{"compound": "chalcopyrite cadmium silicon phosphide", "method": "r2SCAN+rVV10", "B0 [GPa]": 86, "experimental value": "bulk modulus 97 GPa (chalcopyrite)"}
{"compound": "hcp hafnium", "space_group": "P63/mmc", "method": "revTPSS", "B0 [GPa]": 116, "experimental value": "bulk modulus 109 GPa"}
{"compound": "rock-salt BaS", "space_group": "Fm-3m", "method": "vdW-DF2", "B0 [GPa]": 40, "experimental value": "bulk modulus 55.1 GPa (high-pressure X-ray diffraction)"}
{"compound": "zhangpeishanite (barium fluoride chloride)", "method": "optB86b-vdW", "B0 [GPa]": 48, "experimental value": "bulk modulus 44 GPa (single crystal, 298 K, ultrasonic pulse echo and Brillouin scattering)"}
{"compound": "hP12-WB2", "space_group": "P63/mmc", "method": "HSE06+D3", "B0 [GPa]": 367, "experimental value": "bulk modulus 349 GPa (powder, ultrasonic)"}
{"compound": "PbAlO(BO3)", "space_group": "Pnma", "method": "DFT (PBEsol)", "B0 [GPa]": 79}
{"compound": "siderite (ferrous carbonate)", "space_group": "R-3c", "method": "RPBE, under hydrostatic pressure", "B0 [GPa]": 76, "experimental value": "bulk modulus 123.7 GPa (siderite)"}
{"compound": "Al", "space_group": "Fm-3m", "method": "revPBE", "B0 [GPa]": 77, "experimental value": "bulk modulus 75 GPa (pure, soft)"}
{"compound": "rhodochrosite (manganese(II) carbonate)", "method": "PBE0, Reuss's bound, as under hydrostatic pressure", "B0 [GPa]": 103, "experimental value": "bulk modulus 107 GPa (calcite structure, powder, 300 K, high-pressure energy-dispersive XRD)"}
{"compound": "W", "space_group": "Im-3m", "method": "B3LYP", "B0 [GPa]": 309, "experimental value": "bulk modulus 312 GPa"}
{"compound": "cubic potassium manganese trifluoride", "method": "RPBE", "B0 [GPa]": 51, "experimental value": "bulk modulus 64.89 GPa (cubic perovskite, 298 K, adiabatic, from single-crystal elastic constants, ultrasonic pulse)"}
{"compound": "spinel Mn ferrite", "method": "PBE+D3", "remark": "D3 may have made this false", "B0 [GPa]": 158, "experimental value": "bulk modulus 185 GPa (spinel)"}
{"compound": "CsCl-type YMg", "method": "revTPSS", "B0 [GPa]": 43, "experimental value": "bulk modulus 42 GPa (Voigt average from measured stiffnesses)"}
{"compound": "rock-salt CsF", "space_group": "Fm-3m", "method": "rVV10", "B0 [GPa]": 29, "experimental value": "bulk modulus 23.5 GPa (NaCl structure, 298 K, adiabatic)"}
{"compound": "NbRh3", "space_group": "Pm-3m", "method": "DFT (PBEsol)", "B0 [GPa]": 283}
{"compound": "wulfenite (lead(II) molybdate)", "method": "DFT (r2SCAN)", "B0 [GPa]": 75, "experimental value": "bulk modulus 64 GPa (scheelite, 298 K, isothermal, K' fixed at 4, high-pressure X-ray diffraction)"}
{"compound": "B2 nickel titanium", "space_group": "Pm-3m", "method": "OFR2", "B0 [GPa]": 178, "experimental value": "bulk modulus 140 GPa (B2)"}
{"compound": "TbB4 (terbium tetraboride)", "space_group": "P4/mbm", "method": "DFT (PBEsol)", "B0 [GPa]": 188, "experimental value": "bulk modulus 176.1 GPa (powder, 295 K, diamond-cell XRD to 10 GPa)"}
{"compound": "ZrSi2 (zirconium disilicide)", "space_group": "Cmcm", "method": "vdW-DF3-opt2", "B0 [GPa]": 129}
{"compound": "geikielite (magnesium metatitanate)", "method": "vdW-DF2, under hydrostatic pressure", "B0 [GPa]": 151, "experimental value": "bulk modulus 161 GPa (single crystal, high-pressure single-crystal X-ray diffraction)"}
{"compound": "berndtite (tin(IV) sulfide)", "space_group": "P-3m1", "method": "LDA, Reuss's bound, as under hydrostatic pressure", "B0 [GPa]": 28, "experimental value": "bulk modulus 29 GPa (berndtite, single crystal, linear P-V fit to 5 GPa, static compression)"}
{"compound": "Cu1 Mn1 O2", "space_group": "C2/m", "method": "PET-OMat, Reuss's bound at 300 K, on a structure that the potential relaxed and DFT didn't", "B0 [GPa]": 91, "experimental value": "bulk modulus 116 GPa (monoclinic distorted delafossite, powder, synchrotron XRD in diamond anvil cell)"}
{"compound": "langasite-type catangasite", "method": "rev-vdW-DF2", "B0 [GPa]": 107}
{"compound": "AlB2-type chromium diboride", "method": "BEEF-vdW", "B0 [GPa]": 247, "experimental value": "bulk modulus 230 GPa (powder, high-pressure X-ray diffraction)"}
{"compound": "BN", "space_group": "F-43m", "method": "revPBE", "B0 [GPa]": 362, "experimental value": "bulk modulus 369 GPa (cubic)"}
{"compound": "KCN", "space_group": "Pmmn", "method": "optB86b-vdW", "B0 [GPa]": 18, "experimental value": "KCN (cubic, Fm-3m): bulk modulus 14.3 GPa (single crystal, 298 K, derived from single-crystal elastic constants)"}
{"compound": "mullite-type BiMn2O5", "method": "revPBE", "B0 [GPa]": 116, "experimental value": "bulk modulus 138 GPa (synchrotron powder XRD in diamond anvil cell)"}
{"compound": "CuH", "space_group": "P63mc", "method": "DFT (r2SCAN)", "B0 [GPa]": 119, "experimental value": "bulk modulus 72.5 GPa (298 K, DAC XRD compression)"}
{"compound": "dolomite (calcium magnesium carbonate)", "method": "PBEsol, Reuss's bound at 300 K, on the crystal relaxed again in that", "B0 [GPa]": 85, "experimental value": "bulk modulus 94.9 GPa (dolomite)"}
{"compound": "monoclinic copper germanium sulfide", "method": "DFT (LDA)", "B0 [GPa]": 95}
{"compound": "titanite-type CaSi2O5", "space_group": "C2/c", "method": "RPBE", "B0 [GPa]": 151, "experimental value": "bulk modulus 178.2 GPa (titanite A2/a, isothermal, A2/a phase stable above about 0.2 GPa, K' fixed at 4, high-pressure X-ray diffraction)"}
{"compound": "Ta4AlC3 MAX phase", "method": "B3LYP", "B0 [GPa]": 240, "experimental value": "bulk modulus 260 GPa"}